Simulation summary

[DFT-r2SCAN] cadmium diphosphide (CdP2) [Pna2_1, #33], at p = 4 GPa: cell volume per atom = 22.1 A^3/atom [lab value: CdP2 (Pna21) at ambient pressure: volume 23.07 Å³/atom (diffraction)]
[DFT-PBEsol] Ni6ZnSn [P-6m2]: cell volume per atom = 11.7 A^3/atom
[SevenNet-l3i5 (machine-learned potential)] Pd3Se2 [R32, #155]: cell volume per atom = 19.7 A^3/atom
[DFT-PBEsol] Ta4IrRhCo2 [Amm2, #38]: cell volume per atom = 14.9 A^3/atom
[MACE-MPA-0 (machine-learned potential)] CdSc2SiO6 [R3, #146]: cell volume per atom = 11.1 A^3/atom
[PBEsol+SOC] B20 PtAl [P213], -2.4% uniaxial strain along [001]: cell volume per atom = 14.3 A^3/atom
[optB88-vdW] MgScIr4 [F-43m, #216]: cell volume per atom = 16.8 A^3/atom
[DFT-r2SCAN] U2NBiS2 [P-4m2, #115]: cell volume per atom = 21.0 A^3/atom
[DFT-PBEsol] Al5GaN5As [P1, #1]: cell volume per atom = 12.2 A^3/atom
[r2SCAN+SOC] UCdO4 [R-3m], +3% biaxial strain in the (0001) plane: cell volume per atom = 12.8 A^3/atom [lab value: unstrained UCdO4 (Cmmm): volume 14.09 Å³/atom (diffraction)]
[DFT-PBEsol] β′-molybdic anhydride [P2_1/c, #14], at p = 1.5 GPa: cell volume per atom = 12.8 A^3/atom [lab value: MoO3 (P21/c) at ambient pressure: volume 13.34 Å³/atom (diffraction)]
[DFT-HSE06] ordered TiV2Mo0.5W0.5Ge2 [Cm, #8]: cell volume per atom = 14.8 A^3/atom
[EAM (force field)] Al3Mo5 [Imm2, #44] (remark: doubtful: it relaxed to a cell whose proportions differ from the given one's by over 8%): cell volume per atom = 16.3 A^3/atom
[DFT-PBEsol] CrNi6Sn [P4/mmm], -1% uniaxial strain along [001]: cell volume per atom = 11.5 A^3/atom
[HSE06+D3(BJ)] C8H12N4 [P-1], at 1 GPa: cell volume per atom = 8.7 A^3/atom [lab value: C8H12N4 (P-1) at ambient pressure: volume 9.86 Å³/atom (183 K, diffraction)]
[MS2] Ag3SeH [Pm-3m, #221]: cell volume per atom = 15.1 A^3/atom
[DFT-PBEsol] Li2AgF3 [P-3m1, #164], at p = 4.5 GPa: cell volume per atom = 9.4 A^3/atom
[PET-OMat-S (machine-learned potential)] Cu3Ag3In2 [R-3m, #166], (10-10) plane strained biaxially by -3%: cell volume per atom = 16.4 A^3/atom
[PET-OMat-S (machine-learned potential)] Pd2CuGa [P4/mmm, #123]: cell volume per atom = 14.2 A^3/atom
[DFT-r2SCAN] Ta4Nb7 [P-1, #2], at p = 6 GPa: cell volume per atom = 17.5 A^3/atom
[DFT-r2SCAN] InAuAs2 [C2/m, #12]: cell volume per atom = 22.4 A^3/atom
[HSE12] Ag8In3Sn [R3m, #160]: cell volume per atom = 20.4 A^3/atom
[DFT-HSE06] ZnAl4P4S [R3m]: cell volume per atom = 20.4 A^3/atom
[SevenNet-l3i5 (machine-learned potential)] Fe6CoPt2Ni [P4mm, #99], at p = 7.5 GPa: cell volume per atom = 12.0 A^3/atom